DFT results

crystal & space group & system & observed & theory & remark & result \\
\hline
α-lanthanum carbide & - & - & volume = 16.95 Å³/atom (diffraction) & GGA-PBEsol & - & volume 16.5 Å³/atom \\
L10 PtPd & - & (001) biaxial strain, ε = +1.5% & - & EAM (force field) & - & energy relative to the unstrained cell 4.082 meV/atom; mean in-plane stress, positive in tension 2.847 GPa \\
CuGa2Al3O8 & Cm & - & - & SevenNet-l3i5 (machine-learned potential) & without LO-TO splitting & highest zone-center phonon frequency 816 cm-1 \\
ZrTi$_6$N$_7$ & C2/m & - & - & SevenNet-l3i5 (machine-learned potential) & - & volume 10.0 Å³/atom \\